- Cs2AgBiBr6 [Fm-3m]: RPBE highest phonon at Γ with LO-TO splitting 147 cm⁻¹
- defect chalcopyrite HgGa2S4 [I-4], on the r2SCAN structure: r2SCAN with independent particles and HSE06's gap, where absorption reaches 1 per μm calculated optical gap 2.69 eV [measured: band gap = 2.79 eV (300 K, data interpreted as indirect gap, unpolarized, optical measurements)]
- rutile FeF2 [P4_2/mnm, No. 136]: PBE elastic constant C33 151 GPa, elastic constant C44 32.1 GPa, elastic constant C66 68.2 GPa [measured: C33 = 173.2 GPa (298 K)]
- buetschliite (K2Ca(CO3)2): B3LYP isotropic shear modulus 22.4 GPa, isotropic Young's modulus 57.4 GPa, isotropic Poisson's ratio 0.281, elastic constant C11 114 GPa, elastic constant C12 34.5 GPa, elastic constant C13 22.4 GPa
- wolframite InTaO4: LDA elastic constant C33 308 GPa, elastic constant C44 76.8 GPa, elastic constant C66 80.0 GPa
- zinc oxide ZnO: HSE06 static permittivity 8.4 [measured: static permittivity = 8.8 (longitudinal-mode transducer)]
- Th3P4-type La3Te4: vdW-DF2 lattice constant a 10.042 Å [measured: a = 9.619 Å (diffraction)]
- orthorhombic Ba2YCu3O7: LAK volume 13.8 Å³ per atom [measured: volume = 13.24 Å³/atom (diffraction)]
- cubic Laves phase GdAl2: r²SCAN volume 20.4 Å³ per atom
- Si: HSE06 TO phonon at Γ 528 cm⁻¹, LO phonon at Γ 528 cm⁻¹ [measured: zone-centre TO phonon = 520 cm⁻¹ (bulk, zero pressure, Raman), zone-centre LO phonon = 63 meV, or 508 cm⁻¹ (300 K)]
- PbAlO(BO3) [Pnma]: HSE06+D3, Reuss's bound, as under hydrostatic pressure bulk modulus 86 GPa
- B20 RuGe [P2_13, No. 198]: r2SCAN+D3 energy of formation -0.30 eV per atom
- ordoñezite (ZnSb2O6): r²SCAN calculated band gap 1.70 eV [measured: band gap = 3.38 eV (tri-rutile, single crystal, optical absorption)]
- chalcopyrite CdGeAs2: r2SCAN+D4 isotropic shear modulus 31.3 GPa, isotropic Young's modulus 80.6 GPa, isotropic Poisson's ratio 0.288, elastic constant C11 94.6 GPa, elastic constant C12 48.4 GPa, elastic constant C13 50.7 GPa [measured: shear modulus = 29.5 GPa, Young's modulus = 74 GPa, Poisson's ratio = 0.32, C11 = 98 GPa (single crystal), C12 = 59.6 GPa (tetragonal, single crystal, 298 K), C13 = 59.7 GPa (tetragonal, single crystal, 298 K)]
- orthorhombic perovskite NdGaO3: r²SCAN volume 11.6 Å³ per atom [measured: volume = 11.44 Å³/atom (diffraction)]
- scandium silicide Sc5Si3 [P6_3/mcm, No. 193]: BLYP volume 20.3 Å³ per atom